## Zr4ON3 (space group Cmmm)
r2SCAN results
density: 7.25 g/cm³
energy above competing phases: 78 meV/atom
cohesive energy: 7.11 eV/atom
states at Fermi level: 0.34 per eV per atom

## SrPd2Bi2 (space group P4/nmm), (113) facet
r2SCAN results
surface energy: 0.65 J/m2

## TeSe3 (space group P3121)
HSE06 results
computed least direct gap: 1.31 eV
computed band gap with spin-orbit coupling: 0.99 eV

## MgSnP2 (space group Pna21), (100) surface
r2SCAN results
surface energy: 0.74 J/m2

## Hf8C3N4 (space group C2/m)
r2SCAN results
volume: 12.7 Å³/atom

## rock-salt CaTe (space group Fm-3m)
HSE06 results
computed band gap: 2.29 eV
experimental value: optical gap = 4.1 eV

## Ni3Ga3Si4 (space group Im-3m)
r2SCAN results
net moment: 0.00 μB/atom

## CoNi2B (space group Pnma)
r2SCAN results
shear modulus: 88 GPa
Young's modulus: 236 GPa

## Ca7Mg16BeF48 (space group Cm), (20-1) facet
r2SCAN results
surface energy: 0.54 J/m2

## RbGaSe2 (space group I4/mcm)
HSE06 results
computed band gap: 3.16 eV

## LiCa2ICl4 (space group P-1)
HSE06 results
computed band gap: 6.13 eV

## Li7AlNb2O10 (space group P2/c)
r2SCAN results
volume: 9.1 Å³/atom

## MnCoB2 (space group P-1)
r2SCAN results
density: 7.02 g/cm³
energy above competing phases: 40 meV/atom
cohesive energy: 5.42 eV/atom
states at Fermi level: 0.36 per eV per atom

## CdTe2 (space group Pnnm)
PBEsol results
bulk modulus: 44 GPa

## Ti2Os4SnSi (space group P4/mmm), (112) facet
r2SCAN results
surface energy: 2.40 J/m2

## Li4MgGa2SnO8 (space group C2/m)
r2SCAN results
volume: 9.3 Å³/atom